DFT results

With PBEsol, we obtain for cubic Tm3PbGe (Pm-3m) a volume of 31.2 Å³ per atom.
With optB86b-vdW, we obtain for orthorhombic CrRhTe (Cmcm) (P = 4 GPa) a volume of 18.5 Å³ per atom.
Calculations on tetragonal TiW (P4/mmm) with r2SCAN yield a volume of 15.9 Å³ per atom.
Calculations on tetragonal K2SeF2Cl4 (I4/mmm) with r2SCAN yield a volume of 23.8 Å³ per atom.
With MACE-MPA-0 (machine-learned potential), we obtain for Fe2P-type Pt2Ge a volume of 15.7 Å³ per atom.
With CHGNet 0.3.0+D3(BJ) (machine-learned potential), we obtain for cubic ScB3N4 (P-43m) a volume of 7.8 Å³ per atom.
Calculations on monoclinic N (P2_1) (P = 3 GPa) with HSE06+D3 yield a volume of 15.7 Å³ per atom.
With HSE06, we obtain for monoclinic Pb6CdSnSe8 (P2/m) (-1% uniaxial deformation along [100]) a volume of 28.2 Å³ per atom.
With HSE06, we obtain for Ca2ZnO3 (P-3m1) a volume of 12.4 Å³ per atom.
As measured, unstrained CdS (P63mc) has a volume of 25.12 Å³/atom (diffraction). With Stillinger-Weber (force field), we obtain for greenockite (CdS) ((10-10)-plane biaxial strain: -2%) a volume of 24.1 Å³ per atom.
Calculations on cubic NaWF6 (Fm-3m) with PBEsol yield a volume of 18.3 Å³ per atom.
With MACE-MPA-0 (machine-learned potential), we obtain for orthorhombic Sc2AgZn (Pmma) a volume of 19.6 Å³ per atom.
Calculations on monoclinic BaFeCoP2 (C2) with r2SCAN yield a volume of 17.6 Å³ per atom.
Calculations on monoclinic MgSc2Se2Te2 (C2) with HSE06 yield a volume of 33.6 Å³ per atom.
With PBEsol, we obtain for tetragonal In2AsSb2P5 (I-4m2) a volume of 23.5 Å³ per atom.
With LDA, we obtain for tetragonal CTe2 (P4_2/mnm) a volume of 31.0 Å³ per atom.
Calculations on trigonal ZrMoSi2C4 (P3m1) with HSE06 yield a volume of 12.4 Å³ per atom.
With PBEsol, we obtain for TaMoN2 (Pmm2) (Pmm2 order with 17% unlike pairs) a volume of 10.3 Å³ per atom.
With Stillinger-Weber (force field), we obtain for trigonal Cd5ZnS4Te2 (P3m1) a volume of 26.5 Å³ per atom.
Calculations on cubic Sc3AlO (Pm-3m) ((111)-plane biaxial strain: +1.5%) with r2SCAN-L yield a volume of 17.0 Å³ per atom.
With SevenNet-l3i5 (machine-learned potential), we obtain for monoclinic Mn3Pd11 (C2/m) a volume of 15.0 Å³ per atom.
Calculations on TiSi (Pm-3m) with r2SCAN yield a volume of 14.9 Å³ per atom.
Measurements on unstrained CrB2 (P6/mmm) find a volume of 7.82 Å³/atom (diffraction). With BEEF-vdW, we obtain for AlB2-type CrB2 (P6/mmm) ((0001)-plane biaxial strain: -1.5%) a volume of 7.5 Å³ per atom.
With PET-OMat-S (machine-learned potential), we obtain for tetragonal Nb5Ag2 (I4/mmm) ((110)-plane biaxial strain: -1.2%) a volume of 18.0 Å³ per atom.
Calculations on HgPbTe2 (P-4m2) with PBEsol yield a volume of 40.4 Å³ per atom.
With PBEsol, we obtain for rhombohedral CaAg4P2 (R-3m) a volume of 18.0 Å³ per atom.
Calculations on rhombohedral AlGa4NP4 (R3m) with r2SCAN yield a volume of 18.2 Å³ per atom.
Calculations on tetragonal Sc3VCo4 (P4/mmm) with SevenNet-0 (machine-learned potential) yield a volume of 14.3 Å³ per atom.
With r2SCAN, we obtain for hexagonal HfCuSn (P6_3/mmc) a volume of 18.1 Å³ per atom.
Measurements on unstrained BaTiO3 (Pm-3m) find a volume of 12.86 Å³/atom (diffraction). Calculations on cubic BaTiO3 ((001)-plane biaxial strain: -0.8%) with PBEsol yield a volume of 12.5 Å³ per atom.
Calculations on cubic MgIrRhAl (F-43m) ((001)-plane biaxial strain: +1%) with LDA yield a volume of 13.7 Å³ per atom.
In the lab, unstrained NiGe (Pnma) shows a volume of 13.40 Å³/atom (diffraction). With PBEsol, we obtain for MnP-type NiGe ((001)-plane biaxial strain: -1%) a volume of 13.0 Å³ per atom.